{"formula": "Cd1 S3 Se1 Zn3", "sg": "#156", "xc": "PET-OMat-S (machine-learned potential)", "volume [Å³ per atom]": 22}
{"formula": "Sr2BiTaO6", "sg": "I4/m", "xc": "SevenNet-l3i5 (machine-learned potential)", "remark": "without LO-TO splitting", "highest Γ-point phonon frequency [1/cm]": 749}
{"formula": "Hf1 N2 Zr1", "sg": "#123", "xc": "MACE-MPA-0 (machine-learned potential)", "lowest zone-centre optic mode frequency (negative when imaginary) [1/cm]": 113.8}
{"formula": "Cl1 H1 O1 Ti1", "sg": "#25", "case": "(001) in-plane biaxial strain of -0.8%", "xc": "PBE", "density of states within about 0.2 eV of the Fermi energy [states/eV per atom]": 0.379, "Fermi-surface average of v_F [10⁵ m/s]": 2.386, "DOS spin polarization near E_F [%]": -1.47, "highest spin moment of any atom [μB]": 0.658}
{"formula": "alpha-quartz silica", "sg": "#154", "case": "uniaxial [11-20] strain of +1%", "xc": "non-SCC DFTB (tight binding)", "volume [Å³ per atom]": 12, "expt.": "unstrained SiO2 (P3221): volume 12.58 Å³/atom (298 K, diffraction)"}
{"formula": "Mo4 Se1 Te7", "sg": "#156", "xc": "LDA", "theoretical direct band gap [eV]": 0.676}
{"formula": "Ge2 Hf1 N4 O2 Si1", "sg": "#1", "case": "uniaxial [010] strain of -1%", "xc": "PBE", "unit-cell parameter a [Å]": 5.230, "lattice parameter b [Å]": 5.655, "lattice parameter c [Å]": 5.741, "mass per unit volume [g/cc]": 4.853, "mean nearest-neighbor separation [Å]": 1.766, "shortest Ge–neighbor distance in the first coordination shell [Å]": 1.781}
{"formula": "Al12 Sc1 Ti3", "sg": "#99", "xc": "PBE", "volume [Å³ per atom]": 16}
{"formula": "Hf3 S8 Sn1", "sg": "#164", "case": "(0001) in-plane biaxial strain of +3%", "xc": "GLLB-SC", "theoretical direct band gap [eV]": 2.659}
{"formula": "vacancy-ordered double perovskite cesium hexachloroplatinate", "xc": "PBE", "Hill shear modulus [GPa]": 8.80, "polycrystalline Young's modulus (Hill) [GPa]": 22.48, "elastic constant C11 [GPa]": 26.40, "elastic constant C12 [GPa]": 12.06, "elastic constant C44 [GPa]": 10.09}
{"formula": "Hg7 Se2 Te5", "sg": "#160", "xc": "Stillinger-Weber (force field)", "K_0 [GPa]": 45}
{"formula": "Al1 As3 Ga6 Sb4", "sg": "#160", "xc": "PET-OMat-S (machine-learned potential)", "elastic constant C44 [GPa]": 27.23, "polycrystalline Poisson's ratio ν (Hill average)": 0.247, "Vickers hardness H_V from an empirical formula [GPa]": 4.565, "polycrystalline longitudinal sound velocity [km s⁻¹]": 4.236, "v_t (polycrystal) [km s⁻¹]": 2.457, "Debye temperature from elastic constants [K]": 269.2}
{"formula": "Bi1 Cd1 P1 Sn1", "sg": "#160", "xc": "r2SCAN", "remark": "doubtful: it includes the strain energy of another functional's geometry", "ΔE_f [eV per atom]": 0.0}
{"formula": "TaNbV2O10", "sg": "Amm2", "case": "+3% biaxial strain in the (001) plane", "xc": "PBE", "largest O–ligand distance in the first coordination shell [Å]": 1.997, "strain perpendicular to the (001) plane [%]": -1.518}
{"formula": "Co4HfZrSi4", "sg": "Cmmm", "case": "at 10 GPa", "xc": "PET-OMat-S (machine-learned potential)", "volume [Å³ per atom]": 13}
{"formula": "rhodochrosite (MnCO3)", "sg": "R-3c", "case": "-1% biaxial strain in the (10-10) plane", "xc": "r2SCAN", "lattice parameter c [Å]": 15.36, "mass per unit volume [g/cc]": 3.783, "mean nearest-neighbor separation [Å]": 1.466, "shortest O–neighbor distance in the first coordination shell [Å]": 1.290, "largest O–ligand distance in the first coordination shell [Å]": 1.291, "strain perpendicular to the (10-10) plane [%]": 0.861, "expt.": "unstrained MnCO3 (hexagonal, R-3c): density 3.7 g/cm³ (298 K); unstrained MnCO3 (rhodochrosite, R-3c): a = 4.768, c = 15.635 Å (single crystal, X-ray diffraction)"}
{"formula": "LaTiNO2", "sg": "Pmma", "xc": "r2SCAN", "hole effective mass (harmonic mean over directions) [m_0]": 0.498}
{"formula": "cubic perovskite cesium cadmium fluoride", "case": "applied [001]–[110] shear of +3.6%", "xc": "SevenNet-0 (machine-learned potential)", "E_strain [meV/atom]": 1.550, "τ_shear [GPa]": 0.724}
{"formula": "Fe2 O4 Pb1", "sg": "#9", "xc": "CHGNet 0.3.0 (machine-learned potential)", "volume [Å³ per atom]": 17}
{"formula": "B2 CoGa", "sg": "#221", "xc": "LDA", "volume [Å³ per atom]": 11, "expt.": "volume 11.98 Å³/atom (diffraction)"}
{"formula": "S2 Se2 Sn1 Ta1", "case": "2D sheet, under an in-plane biaxial strain of +0.8%", "xc": "revPBE", "remark": "doubtful", "work function [eV]": 5.2}
{"formula": "Mg1 O2 Zn1", "sg": "#156", "case": "(0001) in-plane biaxial strain of +0.8%", "xc": "rigid-ion Morse (force field)", "volume [Å³ per atom]": 12}
{"formula": "cubic indium phosphide", "sg": "#216", "case": "uniaxial [111] strain of -2%", "xc": "PBEsol", "remark": "without LO-TO splitting", "highest Γ-point phonon frequency [1/cm]": 302, "expt.": "unstrained InP (zinc blende, F-43m): highest zone-centre phonon 305 cm⁻¹ (single crystal, 300 K, Raman scattering)"}
{"formula": "C4 Cr3 Hf3", "sg": "#156", "xc": "r2SCAN", "net spin moment [μB per atom]": 0.7}
{"formula": "AlVO4", "sg": "I-4m2", "case": "-0.5% biaxial strain in the (100) plane", "xc": "PW91", "hole effective mass (harmonic mean over directions) [m_0]": 1.898, "E_strain [meV/atom]": 0.536, "average in-plane stress (tensile positive) [GPa]": -1.673}
{"formula": "Ga1 In1 Se2", "sg": "#160", "case": "+4.5% [1-100] uniaxial strain, lateral dimensions fixed", "xc": "PET-OMAD-S+D3(BJ) (machine-learned potential)", "E_strain [meV/atom]": 11.82, "uniaxial stress (tension positive) [GPa]": 3.257}
{"formula": "Al3 Cu3 Ni2", "sg": "#187", "xc": "revTPSS", "density of states within about 0.2 eV of the Fermi energy [states/eV per atom]": 0.489}
{"formula": "BiTe", "sg": "R-3m", "xc": "r2SCAN+D4", "density of states within about 0.2 eV of the Fermi energy [states/eV per atom]": 0.661, "energy per atom referenced to the P-3m1 structure [meV/atom]": 153.4}
{"formula": "bismuth oxytelluride (Bi2O2Te)", "sg": "#139", "xc": "SevenNet-0 (machine-learned potential)", "volume [Å³ per atom]": 21}
{"formula": "Ru2Pb3", "sg": "P-4c2", "xc": "PBE", "volume [Å³ per atom]": 22}
{"formula": "NaLaZr2O6", "sg": "I-42m", "case": "-1% biaxial strain in the (001) plane", "xc": "PBE", "E_strain [meV/atom]": 2.517, "average in-plane stress (tensile positive) [GPa]": -2.802}
{"formula": "Hf1 O8 Ti2 Zr1", "sg": "#89", "case": "-4.5% [110] uniaxial strain, lateral dimensions fixed", "xc": "LDA", "theoretical band gap E_g [eV]": 2.9}